Crystal  Space group  Case  experiment  Method  Remark  Calculated band gap [eV]
Hf  -  (10-10)-oriented film, approximately 11 Å thick, with Sc on the outermost Hf sites  -  LDA  -  0.00
Ge2Sc2Se5  P-3m1  -  -  HSE06  -  1.17
S3Sb2  Pnma  2D slab, 2L  bulk S3Sb2 (orthorhombic stibnite, Pnma): band gap = 1.7 eV (single crystal, optical absorption)  PBE+D3(BJ)  -  1.21
Mn3InC  Pm-3m  -  -  r2SCAN  -  0.00
In2AlP3  Imm2  (010) surface, 12.2 Å film  -  HSE06@PBE  -  1.92
CGeO16Si6  P-4  -  -  revPBE  -  5.78
α-cristobalite GeO2  P41212  (100) surface, 7.4 Å film  bulk GeO2 (rutile, P42/mnm): band gap = 4.68 eV (10 K, optical absorption)  PBEsol  -  2.50
BaTe  -  (110)-oriented film, around 10 Å in thickness  -  PBE0@PBE  -  2.98
CuZnSe2  R3m  (11-20) surface, 4.0 Å film  -  r²SCAN+D3(BJ)  -  0.00
CoCu3  Cmcm  (001) surface plane, 7.0 Å thick film  -  PBE  -  0.00
wurtzite AlP  P63mc  (11-20) surface, 7.7 Å film  bulk AlP (F-43m): band gap = 2.45 eV (300 K)  PBE0@PBE  -  3.26
S2Se4Sn3  R3  2D slab, 2L  -  r2SCAN  -  1.11
fergusonite NbO4Y  C2/c  -  band gap = 4.4 eV (transmittance)  PBE0@PBE  -  6.36
ordered Cd0.25Zn0.75Se  P-43m  -  Cd0.25Zn0.75Se (alloy, F-43m): band gap = 2.46 eV (film, 15 K, photoluminescence)  HSE06  -  1.97
ordered HfZn0.5Hg0.5O3  R3  -  -  HSE06@PBE  -  3.35
ThSi2-type BaGe2  I41/amd  (110) surface, 10.0 Å film  bulk BaGe2 (orthorhombic, Pnma): band gap = 1.0 eV  PW91  -  0.00
tetragonal Fe2As  P4/nmm  (100) surface, 9.2 Å film  bulk Fe2As (P4/nmm): band gap = 0 eV (metallic, no gap)  PBE  -  0.00
ordered Ge0.25Si0.75  R3m  (11-20) surface plane, 9.7 Å slab, dangling bonds saturated with H  -  r2SCAN  -  1.25
BaSe2  C2/c  (010) surface, 4.8 Å film  -  r²SCAN+D3(BJ)  -  1.67
ordered Hf0.5Zr0.5Se2  -  2D slab  -  PBEsol  -  0.34
ordered Al0.125In0.125Ga0.75N  Cm  -  -  r2SCAN  -  2.00
MoNbO10VW  Pmm2  -  -  LAK  -  0.00
GaAlAs2  P3m1  (11-20) surface, 8.1 Å film  -  HSE06@PBE  -  2.19
ordered GaP0.5Sb0.5  Pmn2_1  -  -  MS2  doubtful: the gap is so narrow that the bands may be crossed or inverted  0.10
InSb3SeS2Te3  -  sheet  -  HSE06@PBE  -  0.97
ordered AlP0.5As0.5  R3m  (11-20) surface plane, 9.9 Å thick film  -  PBE  -  0.83
Al4CuRh  I422  (100) surface plane, 6.0 Å thick film  -  r2SCAN  -  0.00
alpha-GeSe  -  2D slab, 4L  GeSe (Pnma): band gap = 1.26 eV (nanostructure, 4 layers, diffuse reflectance)  HSE06  -  1.33
ordered Zr0.5Ti0.5C  R-3m  (11-20) surface plane, 8.0 Å thick film  -  PBEsol  -  0.00
Al2F9Ga  P-3m1  -  -  PBEsol  -  6.17
tetragonal SrTiO3  I4/mcm  (100) surface, 5.6 Å film  bulk SrTiO3 (perovskite, I4/mcm): band gap = 3.26 eV (single crystal, 3 K, optical absorption)  r2SCAN  -  3.54
ordered In0.5AlGa0.5O3  R3  -  -  PBE  -  3.00